Simulation summary

PBE0@PBE run on SiH [#164], nanosheet, 1 layer thick (remark: doubtful: differences from other cells or methods may come from unequal k-meshes, smearings or other settings) finished: theoretical minimum direct band gap = 3.905 eV
LDA run on VReS4, nanosheet finished: ionization potential (IP) = 5.86 eV
r²SCAN run on wurtzite cadmium(II) sulfide [#186] finished: volume per atom = 25.4 Å^3/atom [experiment: volume 25.12 Å³/atom (diffraction)]
MACE-MPA-0 (machine-learned potential) run on Mg2ZnO3 [#11], neutral vacancy on the O sublattice (next to 3 Mg and 3 Zn), 24-atom supercell, referenced to the pure elements finished: ΔEf = 5.47 eV